Simulation summary

compound & symmetry & case & functional & result & measured \\
\hline
WZ-SiC layer (thickness d = 20 µm, doping N = 2 × 10¹⁵ cm⁻³) & - & - & Golden-rule ionisation rates on PBE orbitals with energies corrected to HSE06 & holes' ionisation threshold 4.75 eV & - \\
Ra3Rh4Pb4 & I4/mmm & - & PBE & net moment 0.00 μB/atom & - \\
Pd2TiAl & P63/mmc & no spin & r2SCAN & density 7.75 g/cm³; cohesive energy 4.84 eV/atom; states at Fermi level 0.797 per eV per atom & - \\
Sr4Bi2O & I4/mmm & - & HSE06 & calculated least direct gap 1.60 eV & - \\
Ba2PtH & P3m1 & (0001) facet & r2SCAN+rVV10 & surface energy 0.31 J/m2 & - \\
AlIn3As2Sb2 on In2AsSb (ε = +0%) with anion-first stacking & - & - & PBEsol & size of the barrier's strain 1.56 % & - \\
Mo3Ge4Si2 & I4/mmm & - & r2SCAN & volume 15.0 Å³/atom & - \\
yttrium orthoaluminate & R-3c & gap: HSE06, wavelength: 589, thickness: 500 & r2SCAN & calculated Kane energy of the transition across the least direct gap 0.03 eV & - \\
Fe3Pd2CuSb3 & Cmme & - & r2SCAN & net moment 0.93 μB/atom & - \\
PtTe & R-3m & - & r2SCAN+D4 & volume 23.0 Å³/atom & volume = 22.65 Å³/atom (diffraction) \\
thorium nitride chloride & P4/nmm & - & r2SCAN+D4 & energy of formation -2.51 eV/atom & - \\
CsBaBi & P4/nmm & - & HSE06 & calculated band gap 1.16 eV & - \\
BaSrIrAg & Pmmn & - & PBE & net moment 0.00 μB/atom & - \\
Tl(BF4)F2 & P21 & - & HSE06 & calculated least direct gap 3.83 eV & - \\
ScBeAlC2 & P3m1 & - & r2SCAN & net moment 0.00 μB/atom & - \\
CsPt5GaBi2 & P4/mmm & (001) surface & r2SCAN+rVV10 & work function 1.74 eV & - \\